Crystal; Space group; Case; Theory; Remark; Result; observed
CaCuP2O7; P2_1/c, monoclinic; -; HSEsol; -; formation energy from the elements -2.42 eV atom⁻¹; -
B20 MnSi; -; -; r²SCANh; -; Mn spin moment 2.60 μB; ordered moment = 0.4 μB (B20, for Mn, approximate, low-temperature helical phase)
A15 Cr3Ir; -; -; vdW-DF3-opt2; -; average volume per atom 12.4 Å³ per atom; volume = 12.71 Å³/atom (diffraction)
β-GaS; P63/mmc; -; PBE+D3; of the electrons alone, at long wavelengths; "refractive index n 2.55; optical anisotropy Δn 0.300"; refractive index = 2.715 (at 633 nm)
BaTi5O11; P2_1/c, monoclinic; -; HSE06+D3; -; average volume per atom 11.5 Å³ per atom; volume = 11.77 Å³/atom (diffraction)
hambergite (Be2(BO3)(OH)); -; -; DFT-PBE; -; theoretical smallest direct gap 5.84 eV; -
L21 Ru2VGe; -; -; PET-OMat (a learned potential that was trained on PBE), at its own relaxed structure and not DFT's; -; average volume per atom 13.7 Å³ per atom; -
rock salt NaBr; Fm-3m, cubic; -; DFT-r2SCAN; -; a 5.950 Å; a = 5.973 Å (299 K, X-ray diffraction)
scheelite LiYF4; -; -; rev-vdW-DF2; -; "elastic constant C33 161 GPa; elastic constant C44 40.1 GPa; elastic constant C66 23.1 GPa"; C33 = 156 GPa (tetragonal, single crystal, 298 K), C44 = 40.9 GPa (single crystal), C66 = 17.7 GPa (ultrasonic)
FeB-type YPt; Pnma; -; HSE06, corrected for spin-orbit coupling; -; formation energy from the elements -1.32 eV atom⁻¹; formation enthalpy = -208 kJ/mol, or -1.078 eV/atom (powder, direct synthesis calorimetry at 1473 K)
double perovskite Cs2NaFeCl6; -; -; r²SCAN+D3; -; theoretical band gap 1.67 eV; optical gap = 2.1 eV (roughly, at room temperature, by optical absorption and photoluminescence, on a single crystal)
brucite Mg(OH)2; P-3m1; -; vdW-DF2; -; "modulus of elasticity in shear (isotropic) 32.4 GPa; E (polycrystalline average) 77.9 GPa; effective isotropic Poisson ratio 0.200; elastic constant C11 148 GPa; elastic constant C12 42.0 GPa; elastic constant C13 10.6 GPa"; shear modulus = 33.4 GPa (Brillouin elastic constants), C11 = 156.7 GPa (brucite, trigonal, single crystal, 300 K, Brillouin scattering), C12 = 44.4 GPa (brucite (CdI2-type, trigonal), single crystal, 300 K, Brillouin spectroscopy), C13 = 12 GPa (brucite, trigonal, single crystal, 300 K, Brillouin scattering)
RbC8; Fddd, orthorhombic; -; vdW-DF2; -; average volume per atom 14.2 Å³ per atom; -
Cd12Ge17B8O58; P-4, tetragonal; -; vdW-DF3-opt2; -; average volume per atom 11.2 Å³ per atom; volume = 11.02 Å³/atom (293 K, diffraction)
akimotoite (MgSiO3); R-3, rhombohedral; -; DFT-r2SCAN; -; "a 4.731 Å; c-axis length 13.562 Å"; a = 4.728, c = 13.558 Å (single crystal, single-crystal X-ray diffraction)
BaCuSF; P4/nmm, tetragonal; -; r²SCAN+D3; -; average volume per atom 18.7 Å³ per atom; -
Cs2AgVS4; Fddd, orthorhombic; -; DFT-r2SCAN; -; "a 5.847 Å; cell length b 14.142 Å; c-axis length 24.488 Å"; a = 5.846, b = 13.943, c = 24.241 Å (diffraction, on the paper's own axes)
Na7Co2O6; C2/c, monoclinic; -; HSEsol; -; "Co spin moment 2.74 μB; O spin moment 0.32 μB"; -
Tl2Te; C2/c, monoclinic; -; DFT (LDA); -; average volume per atom 30.4 Å³ per atom; volume = 32.68 Å³/atom (293 K, diffraction)
γ-Ag2WO4; Fd-3m, cubic; -; BLYP; -; a 9.635 Å; a = 9.35 Å (powder)
half-Heusler TiNiSn; F-43m; -; DFT-HSE06; -; average volume per atom 17.0 Å³ per atom; volume = 17.47 Å³/atom (diffraction)
Zr3Al; Pm-3m; -; revTPSS; -; "modulus of elasticity in shear (isotropic) 59.9 GPa; E (polycrystalline average) 151 GPa; effective isotropic Poisson ratio 0.263; elastic constant C11 156 GPa; elastic constant C12 81.6 GPa; elastic constant C13 81.6 GPa"; Young's modulus = 135 GPa (L1_2)
NaBa4Sb3O12; Im-3m, cubic; -; HSE06+D3; of the electrons alone, at long wavelengths; "refractive index n 1.95; optical anisotropy Δn 0.000"; -
hexagonal La2O3; P-3m1; -; PBE+D3; -; "elastic constant C33 130 GPa; elastic constant C44 62.2 GPa; elastic constant C66 40.9 GPa"; -
AsI3; R-3; on the r2SCAN+rVV10 structure; an optimally tuned hybrid with spin-orbit coupling; -; theoretical band gap 2.86 eV; band gap = 2.08 eV (293 K, indirect, optical absorption)
UAs2; P4/nmm, tetragonal; -; DFT-PBEsol; -; average volume per atom 20.2 Å³ per atom; volume = 21.15 Å³/atom (diffraction)
CsSCN; Pnma, orthorhombic; -; optB86b-vdW; -; "elastic constant C33 31.4 GPa; elastic constant C44 2.8 GPa; elastic constant C66 3.8 GPa"; -
Li2ZnGe; F-43m, cubic; -; HSEsol; -; average volume per atom 13.9 Å³ per atom; volume = 14.28 Å³/atom (diffraction)
C15 CaAl2; Fd-3m; -; DFT-HSE06; -; bulk elastic modulus 58 GPa; bulk modulus = 47 GPa
Cs2AgF4; Cmce, orthorhombic; -; DFT-r2SCAN; -; magnetic moment 0.14 μB per atom; saturation moment per atom = 0.1143 μB (K2NiF4-type layered perovskite, powder, 5 K, field-magnetization scan)
Cs2In2(Te4O10)(TeO3)2; P-1, triclinic; on the r2SCAN structure; TASK; -; theoretical smallest direct gap 4.25 eV; -
cubic Hf3N4; I-43d; -; OFR2; -; "modulus of elasticity in shear (isotropic) 141 GPa; E (polycrystalline average) 355 GPa; effective isotropic Poisson ratio 0.264; elastic constant C11 455 GPa; elastic constant C12 149 GPa; elastic constant C13 149 GPa"; -